Simulation summary

GW (G0W0@PBE) predicts that FeSi-type RuSi [P213] (biaxially strained by +2% in the (001) plane) (remark: doubtful: the step to a band edge, which was taken from another method's bands, may not hold here) has a calculated direct band gap of 0.484 eV. Experimentally, unstrained RuSi (P213) has a band gap of 0.26 eV (electrical transport).
EAM (force field) predicts that B2 W0.5Mo0.5 ((001) biaxial strain, ε_∥ = +1.5%, ε_⊥ = 0) has a softest optical mode frequency at q = 0 (negative if unstable) of 181.3 cm^-1.
DFT (PBEsol) gives CuFeSe2 [P3m1] (-1.5% biaxial strain in the (0001) plane) a density of electronic states g(E) within roughly 0.2 eV on either side of the Fermi level of 1.002 states/eV per atom, an average band velocity magnitude at E_F of 2.139 10⁵ m/s, a spin polarization near the Fermi level of -32.60 % and a max. atomic spin moment m_s of 2.974 Bohr magnetons.
r²SCAN+D3(BJ) predicts that CdSSe4 [Pmn21] (under uniaxial strain of +1.6% in the [100] direction) has a length of lattice vector a of 7.756 Å, a unit-cell parameter b of 7.150 Å, a lattice constant c of 6.930 Å, a density of 3.978 g/cm3, a mean nearest-neighbour distance of 2.350 Å and a d_min(Se–first shell) of 2.135 Å.